Simulation summary

At the r2SCAN+rVV10 level, Ca11CdW2O12F12 in P1 shows a volumetric mass density of 4.36 g/cc, a signed distance to the hull of all other phases (positive above) of 44 meV per atom and a cohesive energy E$_{c}$ of 5.81 eV/atom.

According to HSE06 hybrid DFT, InAl$_{4}$N$_{5}$ in Pna2$_{1}$ has a net spin moment of 0.00 μB per atom.

At the r2SCAN meta-GGA level, sinoite (disilicon dinitride oxide) shows a volumetric mass density of 2.80 g/cc, a signed distance to the hull of all other phases (positive above) of -26 meV per atom and a cohesive energy E$_{c}$ of 6.18 eV/atom. When it is measured, the density is 2.84 g/cm³ (sinoite, calculated density).

At the r2SCAN meta-GGA level, Zr4TiGe3 in I4/mcm shows a maximum local moment m$_{max}$ of 0.44 Bohr magnetons, a μ$_{0M}$ of 0.00 T, an absolute value of the spin polarization at E$_{F}$ of 0.00 % and an energy of the lowest non-ferromagnetic order relative to the ferromagnetic state of -7 meV per magnetic atom.

At the r2SCAN meta-GGA level, Rb$_{3}$Bi$_{7}$O$_{9}$Se$_{3}$ in P6$_{3}$ shows a bulk modulus of 20 GPa.

According to r2SCAN meta-GGA, Mg$_{3}$ZnO$_{4}$ in I4/mmm has a volumetric mass density of 4.46 g/cc, a signed distance to the hull of all other phases (positive above) of 22 meV per atom and a cohesive energy E$_{c}$ of 4.86 eV/atom.

At the r2SCAN meta-GGA level, alpha-dilanthanum trisulfide shows a formation energy from the elements of -2.52 eV/atom. Measurements on it find a formation enthalpy of -1184 kJ/mol.

At the r2SCAN meta-GGA level, Be$_{4}$TeO$_{7}$ in F$\bar{4}$3m shows a bulk modulus of 201 GPa.

At the r2SCAN meta-GGA level, Ti$_{2}$MnFe$_{3}$Si$_{2}$ in R3m shows a net spin moment of 0.12 μB per atom.

At the HSE06 hybrid DFT level, bismuth sulphide in R$\bar{3}$m shows a computed band gap of 1.14 eV. Experimentally, Bi2S3 (Pnma) has a band gap of 1.3 eV (298 K).

According to r2SCAN+rVV10, SrPbTe$_{2}$(113) surface in P4/mmm has a γ$_{surf}$ of 0.52 J m-2.

According to r2SCAN+U, cubic copper oxoselenite has a mean atomic volume of 12.8 Å³/atom.

At the HSE06 hybrid DFT level, cubic perovskite KUO$_{3}$ shows a computed band gap of 3.76 eV.

According to r2SCAN meta-GGA, MoHoO4Cl in C2/m (remark: 4f levels left out) has a computed band gap of 2.93 eV.

According to r2SCAN meta-GGA, MgWO4 in C2/m has a mean atomic volume of 13.4 Å³/atom. In experiments on MgWO4 (P2/c), the volume is 11.00 Å³/atom (diffraction).

According to r2SCAN meta-GGA, LaMnTi$_{2}$O$_{6}$ in P4$_{2}$/nmc has a volumetric mass density of 5.62 g/cc, a signed distance to the hull of all other phases (positive above) of 41 meV per atom, a cohesive energy E$_{c}$ of 6.53 eV/atom and a density of states at the Fermi energy of 0.22 per eV per atom.

According to r2SCAN+rVV10, Mo2O5(TeO3) in P-1 has a volumetric mass density of 4.91 g/cc, a signed distance to the hull of all other phases (positive above) of 70 meV per atom and a cohesive energy E$_{c}$ of 5.15 eV/atom.

According to r2SCAN meta-GGA, interstitial H in rock-salt ScAs in Fm-3m has a H binding energy (one added atom) of -1.05 eV, a volume occupied by a single inserted H atom of 1.5 Å³ and a change in total cell magnetisation on addition of one hydrogen atom of 0.00 Bohr magnetons.

At the r2SCAN meta-GGA level, Co$_{2}$FeTl in Cmcm shows a maximum local moment m$_{max}$ of 3.07 Bohr magnetons, a μ$_{0M}$ of 1.36 T, an absolute value of the spin polarization at E$_{F}$ of 45 % and an energy of the lowest non-ferromagnetic order relative to the ferromagnetic state of 34 meV per magnetic atom.

According to r2SCAN meta-GGA, Cu$_{5}$Sn$_{2}$ in R$\bar{3}$m has a computed band gap of 0.00 eV.

At the HSE06+D3 level, B$_{2}$SeS in P2/m shows a formation energy from the elements of -0.36 eV/atom.

According to DFT (PBEsol), the (111) surface of ScTi5N4 in P-1 has a workfunction of 3.24 eV.

At the HSEsol level, InGaTeO6 in P321 shows a computed band gap of 3.29 eV.

At the HSE06 hybrid DFT level, Mg15CdO16 in P4/mmm shows a formation energy from the elements of -2.65 eV/atom.

At the r2SCAN+rVV10 level, Bi2SiO5 in Cmc21 shows a net spin moment of 0.00 μB per atom.

According to r2SCAN+rVV10, InTaSe$_{2}$ in P$\bar{6}$m2 (remark: with most of the surface rearranged) has a weighted surface energy of the Wulff shape of 0.61 J m-2, a Wulff shape flatness of 1.91, an elongation of the Wulff shape of 1 and a ΔE$_{f}$ (5 nm particle) of -0.623 eV/atom.

According to r2SCAN meta-GGA, Nd$_{4}$O$_{5}$Se(0001) surface in P$\bar{3}$m1 has a γ$_{surf}$ of 1.00 J m-2.

According to derived from HSE06, and from the study of self-trapping (r2SCAN, with the carrier's self-interaction removed), with any spin-orbit correction, K3Bi2(PO4)3 in C2/c has a computed E$_{g}$ (incl. any SOC shift) − small electron polaron level depth of 1.62 eV.

According to HSE06 hybrid DFT, RbInSb in C2/m has a computed band gap of 0.44 eV.

At the r2SCANh level, Tl2Mg15Be15S32 in P2 (no spin) shows a volumetric mass density of 2.68 g/cc.

At the r2SCAN meta-GGA level, CsSrMnCrN4 in P21/m shows a shear modulus of elasticity of 17 GPa and an elastic modulus (E) of 45 GPa.

At the r2SCAN meta-GGA level, NaCu$_{3}$Hf$_{2}$O$_{6}$ in C2/m shows a mean atomic volume of 13.5 Å³/atom.